Calculated properties

Compound, Space group, System, experimental value, Functional, Cell volume per atom [A^3/atom]
4H-SiC, P63mc, started as P63mc, SiC (R3m): volume = 10.33 Å³/atom (diffraction), SevenNet-0 (machine-learned potential), 10.5
hexagonal InAlO3, "P63/mmc, No. 194", -, -, PET-MAD-S 1.6 (machine-learned potential), 10.9
CdMgC2S6, R-3, +0.5% biaxial strain in the (0001) plane, -, DFT (PBE), 19.8
Ag5CuSn2, Pmm2, -1% biaxial strain in the (100) plane, -, DFT (PBEsol), 17.3
monoclinic In4TeSeS2, "Pm, No. 6", -0.75% biaxial strain in the (001) plane, -, DFT (PBEsol), 25.7
Ni, -, spins ferromagnetic, "Ni (Fm-3m): volume = 10.94 Å³/atom (293 K, diffraction)", DFT (PBEsol), 10.4
monoclinic TaNbO5, "Pm, No. 6", -2% biaxial strain in the (001) plane, -, DFT (PBEsol), 13.4
tetragonal Sr2IrO4, "I4/mmm, No. 139", -, Sr2IrO4 (I41/acd): volume = 13.89 Å³/atom (diffraction), DFT-LDA, 13.3